First-principles data

At the HSE06 hybrid DFT level, a two-dimensional structure of W2S3Se (+1.5% biaxial strain in its plane) shows a calculated bandgap energy of 2.21 eV. According to SCAN, HfZr3C4 (C2/m) (-1.5% biaxial strain in the (010) plane) has a calculated bandgap energy of 0.00 eV. According to HSE06@PBE, ZrSiGe2O8 (P-1) has a calculated bandgap energy of 3.84 eV. At the HSEsol level, Ca2HfZrO6 (Fm-3m) (on the lattice of Pb2HfZrO6) shows a calculated bandgap energy of 4.93 eV. According to RPBE, K2PtSeS (Pmmm) has a calculated bandgap energy of 1.10 eV. According to PBE0@PBE, Na2O6BrCl (Cm) (remark: doubtful: differences from other cells or methods may come from unequal k-meshes, smearings or other settings) has a calculated bandgap energy of 5.99 eV. At the vdW-DF level, VTaNbC3 (P3m1) shows a calculated bandgap energy of 0.00 eV. According to DFT (PBE), CuCr4AlTe8 (F-43m) (+2.4% uniaxial strain along [110], other dimensions held) has a calculated bandgap energy of 0.00 eV. At the HSE06 hybrid DFT level, WSSe (P-6m2) shows a calculated bandgap energy of 1.24 eV. Experimentally, WSSe (P3m1) has an optical gap of 1.9 eV (film, 1 layer, 0 K, photoluminescence). According to HSE06 hybrid DFT, Mg2Zn3Se2Te3 (R3m) has a calculated bandgap energy of 1.58 eV. According to GW (G₀W₀@PBE), Hf3ZrO8 (P-4m2) (+2.4% biaxial strain in the (001) plane) has a calculated bandgap energy of 5.46 eV. At the DFT-LDA level, SnPtTe4 (P2/m) (-3% biaxial strain in the (010) plane, other dimensions held) shows a calculated bandgap energy of 0.00 eV. At the mBJ level, LiNbO3 (R-3c) shows a calculated bandgap energy of 2.54 eV. Experimentally, LiNbO3 (R3c) has a band gap of 4.0 eV (approximate). According to AM05+U, MgZnO2 (P3m1) (P3m1 order with 17% unlike pairs) has a calculated bandgap energy of 2.18 eV. As measured, MgZnO2 (alloy, P63mc) has a band gap of 4.5 eV (film). At the HSE06@PBE level, Zr3GeO8 (I-42m) (+0.8% biaxial strain in the (001) plane) shows a calculated bandgap energy of 6.01 eV. According to DFT (PBE), Co8Si3Ge (Pm) (+0.5% biaxial strain in the (001) plane) has a calculated bandgap energy of 0.00 eV. At the rev-vdW-DF2 level, NbMoRu6 (P4/mmm) (+2% biaxial strain in the (001) plane) shows a calculated bandgap energy of 0.00 eV. According to mBJ, NaInS2 (R-3m) (+2% biaxial strain in the (0001) plane) has a calculated bandgap energy of 3.22 eV. Experiment gives unstrained NaInS2 (R-3m) a band gap of 2.3 eV. According to r2SCAN meta-GGA, HfZrGe2O8 (C2/m) has a calculated bandgap energy of 2.56 eV. At the DFT (PBEsol) level, YTe (P-6m2) (+0.75% biaxial strain in the (0001) plane) shows a calculated bandgap energy of 0.00 eV. Experimentally, unstrained YTe (Fm-3m) has a band gap of 0 eV (a metal, no gap). According to PBE+D3(BJ), Ga2AlN3 (Cm) (+3% uniaxial strain along [100]) has a calculated bandgap energy of 2.45 eV. In experiments on Ga2AlN3 (alloy, P63mc), the band gap is 4.09 eV (film, photoluminescence peak). At the HSE06@PBE level, Sn2BiTaO6 (Pmm2) shows a calculated bandgap energy of 2.59 eV. According to HSE06@PBE, Li2Al2SiGe3O12 (P1) (+0.8% uniaxial strain along [100]) has a calculated bandgap energy of 5.45 eV. According to GW (G₀W₀@PBEsol), wurtzite BeTe (P63mc) (-0.75% biaxial strain in the (0001) plane) has a calculated bandgap energy of 3.01 eV. Measurements on unstrained BeTe (zincblende, F-43m) find a band gap of 2.7 eV.